First-principles data

We ran r2SCAN on TiNbVO₆ [P2₁] (remark: the magnetic order is undecided) and found that its maximum atomic magnetic moment μ_max is 1.45 μB, its saturation magnetization is 0.24 T and its energetic preference for ferromagnetism over the lowest-lying alternative ordering is -1 meV per magnetic atom. We ran r2SCAN on Na₇As [P4/mmm] (remark: the magnetic order is undecided) and found that its maximum atomic magnetic moment μ_max is 0.09 μB, its saturation magnetization is 0.04 T and its magnitude of the spin polarisation P at the Fermi energy is 2 %. We ran r2SCAN on orthorhombic LuNiO₃ and found that its maximum atomic magnetic moment μ_max is 0.94 μB, its saturation magnetization is 0.23 T, its magnitude of the spin polarisation P at the Fermi energy is 100 % and its energetic preference for ferromagnetism over the lowest-lying alternative ordering is 31 meV per magnetic atom. In experiments on it, the ordered moment is 1.4 μB (for Ni, the larger of two Ni sites' moments, at 2 K, by neutron diffraction, on a powder). When Fe₂TiO₅ [Cc] is calculated with r2SCAN+U, the maximum atomic magnetic moment μ_max is 3.97 μB, the saturation magnetization is 0.00 T and the energetic preference for ferromagnetism over the lowest-lying alternative ordering is -143 meV per magnetic atom. We ran r2SCAN+U on Li₂MnF₄ [Pmmn] and found that its maximum atomic magnetic moment μ_max is 4.08 μB, its saturation magnetization is 0.00 T and its energetic preference for ferromagnetism over the lowest-lying alternative ordering is -11 meV per magnetic atom. We ran r2SCAN+U on Pt₇VO₁₆ [C2/m] and found that its maximum atomic magnetic moment μ_max is 0.88 μB, its saturation magnetization is 0.00 T and its energetic preference for ferromagnetism over the lowest-lying alternative ordering is -5 meV per magnetic atom. When LuSe [P6̄m2] is calculated with PBEsol (remark: the magnetic order is undecided), the maximum atomic magnetic moment μ_max is 0.21 μB, the saturation magnetization is 0.18 T, the magnitude of the spin polarisation P at the Fermi energy is 6 % and the energetic preference for ferromagnetism over the lowest-lying alternative ordering is 2 meV per magnetic atom. We ran r2SCAN on Ta₃Mo₄Re₂Fe [P4/mmm] and found that its maximum atomic magnetic moment μ_max is 2.97 μB, its saturation magnetization is 0.24 T, its magnitude of the spin polarisation P at the Fermi energy is 35 % and its energetic preference for ferromagnetism over the lowest-lying alternative ordering is 6 meV per magnetic atom. We ran r2SCAN on CaNi₈F₂₄ [Pm3̄] and found that its maximum atomic magnetic moment μ_max is 1.14 μB, its saturation magnetization is 0.30 T, its magnitude of the spin polarisation P at the Fermi energy is 100 % and its energetic preference for ferromagnetism over the lowest-lying alternative ordering is 19 meV per magnetic atom. We ran r2SCAN on Sm₆ReO₁₂ [P2₁/c] (remark: 4f moments left out; the magnetic order is undecided) and found that its maximum atomic magnetic moment μ_max is 0.40 μB, its saturation magnetization is 0.04 T and its energetic preference for ferromagnetism over the lowest-lying alternative ordering is 0.0 meV per magnetic atom. When Fe2CrW2N5 [R3m] is calculated with r2SCAN, the maximum atomic magnetic moment μ_max is 3.42 μB, the saturation magnetization is 0.36 T and the energetic preference for ferromagnetism over the lowest-lying alternative ordering is -27 meV per magnetic atom. When LiCu₂Mn₆Te₉ [Pmmn] is calculated with r2SCAN, the maximum atomic magnetic moment μ_max is 4.11 μB, the saturation magnetization is 0.00 T, the magnitude of the spin polarisation P at the Fermi energy is 0.00 % and the energetic preference for ferromagnetism over the lowest-lying alternative ordering is -71 meV per magnetic atom. When Sc₆Sn₂O [P3̄m1] is calculated with r2SCAN (remark: the magnetic order is undecided), the maximum atomic magnetic moment μ_max is 0.36 μB, the saturation magnetization is 0.32 T, the magnitude of the spin polarisation P at the Fermi energy is 0.00 % and the energetic preference for ferromagnetism over the lowest-lying alternative ordering is 4 meV per magnetic atom. When Mg₂VWO₆ [P1] is calculated with r2SCAN+U, the maximum atomic magnetic moment μ_max is 1.46 μB, the saturation magnetization is 0.00 T and the energetic preference for ferromagnetism over the lowest-lying alternative ordering is -18 meV per magnetic atom. When MnPo [F-43m] is calculated with r2SCAN+rVV10, the maximum atomic magnetic moment μ_max is 4.40 μB, the saturation magnetization is 0.00 T and the energetic preference for ferromagnetism over the lowest-lying alternative ordering is -80 meV per magnetic atom. We ran r2SCAN on NaMn2Te3 [P-3m1] and found that its maximum atomic magnetic moment μ_max is 4.33 μB, its saturation magnetization is 0.66 T, its magnitude of the spin polarisation P at the Fermi energy is 100 % and its energetic preference for ferromagnetism over the lowest-lying alternative ordering is 5 meV per magnetic atom. We ran r2SCAN+rVV10 on Ca2N [Pbcn] (remark: the magnetic order is undecided) and found that its maximum atomic magnetic moment μ_max is 0.13 μB, its saturation magnetization is 0.16 T and its magnitude of the spin polarisation P at the Fermi energy is 55 %. When CoCrO3 [R-3] is calculated with r2SCAN, the maximum atomic magnetic moment μ_max is 2.29 μB, the saturation magnetization is 0.00 T and the energetic preference for ferromagnetism over the lowest-lying alternative ordering is -75 meV per magnetic atom. We ran r2SCAN on CaFeB₄ [Pbam] and found that its maximum atomic magnetic moment μ_max is 1.29 μB, its saturation magnetization is 0.00 T, its magnitude of the spin polarisation P at the Fermi energy is 0.00 % and its energetic preference for ferromagnetism over the lowest-lying alternative ordering is -43 meV per magnetic atom. We ran r2SCAN+U on K₂Cu₂(SeO₃)₃ [P2₁/c] and found that its maximum atomic magnetic moment μ_max is 0.72 μB, its saturation magnetization is 0.00 T and its energetic preference for ferromagnetism over the lowest-lying alternative ordering is -11 meV per magnetic atom. When SrIr₂O₆ [C2/m] is calculated with r2SCAN, the maximum atomic magnetic moment μ_max is 0.72 μB, the saturation magnetization is 0.00 T and the energetic preference for ferromagnetism over the lowest-lying alternative ordering is -40 meV per magnetic atom. We ran r2SCAN+U on LuMo2O6 [Pna21] and found that its maximum atomic magnetic moment μ_max is 1.07 μB, its saturation magnetization is 0.33 T and its energetic preference for ferromagnetism over the lowest-lying alternative ordering is 3 meV per magnetic atom. When SiB₆ [R3̄m] is calculated with PBEsol, the maximum atomic magnetic moment μ_max is 0.08 μB, the saturation magnetization is 0.09 T and the magnitude of the spin polarisation P at the Fermi energy is 19 %. When FeNi₅ [Cmmm] is calculated with r2SCAN, the maximum atomic magnetic moment μ_max is 3.14 μB, the saturation magnetization is 1.20 T, the magnitude of the spin polarisation P at the Fermi energy is 55 % and the energetic preference for ferromagnetism over the lowest-lying alternative ordering is 56 meV per magnetic atom. When RbMn4O8 [C2/m] is calculated with r2SCAN (remark: the magnetic order is undecided), the maximum atomic magnetic moment μ_max is 3.14 μB, the saturation magnetization is 0.30 T and the energetic preference for ferromagnetism over the lowest-lying alternative ordering is -42 meV per magnetic atom. We ran r2SCAN on GdTaO3 [Amm2] and found that its maximum atomic magnetic moment μ_max is 6.84 μB, its saturation magnetization is 0.00 T and its energetic preference for ferromagnetism over the lowest-lying alternative ordering is -4 meV per magnetic atom. When MgV2S4 [Pnnm] is calculated with r2SCAN, the maximum atomic magnetic moment μ_max is 1.20 μB, the saturation magnetization is 0.00 T and the energetic preference for ferromagnetism over the lowest-lying alternative ordering is -73 meV per magnetic atom. We ran r2SCAN on MnFeSi₂ [P2₁] and found that its maximum atomic magnetic moment μ_max is 2.16 μB, its saturation magnetization is 0.80 T, its magnitude of the spin polarisation P at the Fermi energy is 72 % and its energetic preference for ferromagnetism over the lowest-lying alternative ordering is 6 meV per magnetic atom. When 2H-BaCoO3 [P63/mmc] is calculated with r2SCAN (remark: the magnetic order is undecided), the maximum atomic magnetic moment μ_max is 0.77 μB, the saturation magnetization is 0.18 T and the energetic preference for ferromagnetism over the lowest-lying alternative ordering is 2 meV per magnetic atom. In experiments on BaCoO3 (P63/mmc), the ordered moment is 0.53 μB (hexagonal, chains of face-sharing CoO6 octahedra, for Co, neutron powder diffraction). We ran r2SCAN on TaMn₂B₄ [Immm] and found that its maximum atomic magnetic moment μ_max is 2.36 μB, its saturation magnetization is 0.88 T, its magnitude of the spin polarisation P at the Fermi energy is 19 % and its energetic preference for ferromagnetism over the lowest-lying alternative ordering is 61 meV per magnetic atom. When MgTa₃O₈ [Immm] is calculated with r2SCAN (remark: the magnetic order is undecided), the maximum atomic magnetic moment μ_max is 0.16 μB, the saturation magnetization is 0.08 T and the magnitude of the spin polarisation P at the Fermi energy is 57 %. When Sr₈MnGe [P6₃/mmc] is calculated with r2SCAN, the maximum atomic magnetic moment μ_max is 3.94 μB, the saturation magnetization is 0.00 T, the magnitude of the spin polarisation P at the Fermi energy is 0.00 % and the energetic preference for ferromagnetism over the lowest-lying alternative ordering is -80 meV per magnetic atom.